First-principles data

SnGe [P63mc] / HSE06+D3 / volume 27.6 Å³ per atom
Sr2Au3Ga8 [I4/mmm] / r2SCAN+rVV10 / highest plasma frequency of any direction 6.13 eV / difference between the highest and the lowest plasma frequency 2.81 eV
BaTiS3 [Cmc21] / r2SCAN+rVV10 / volume 22.9 Å³ per atom [experimental value: BaTiS3 (P63/mmc): volume = 22.92 Å³/atom (diffraction)]
Hg3I [Cmmm] / r2SCAN+rVV10 / volume 30.9 Å³ per atom
ErOI [P4/nmm] / optB86b-vdW / volume 23.0 Å³ per atom
Sr2Lu3As3 [I4/mmm] / r2SCAN+rVV10 / largest atomic moment 0.03 μB / magnetisation 0.03 T / size of the spin polarisation at Fermi level 44 % / lead of parallel spins over the best other order 48 meV per magnetic atom
wolframite-type MgWO4 [P2/c] / the Bethe-Salpeter equation (on r2SCAN's bands) / binding energy of the lowest singlet exciton by the Bethe-Salpeter equation 1.190 eV / height of the first bright exciton above the lowest singlet 136 meV / total oscillator strength of the first bright exciton 1.34 per nm³ / best-polarised oscillator strength of the first bright exciton 4.0 per nm³ / height of the lowest singlet exciton above the lowest triplet 280.8 meV
Mg2Zn [I4/mmm] / r2SCAN meta-GGA / mean ε2 of the transitions between bands from 800 to 2500 nm 45.8 / mean absorption of a small sphere in water from 700 to 1350 nm 1.6 μm² per μm³ / mean absorption of a small sphere in water from 400 to 700 nm 5.4 μm² per μm³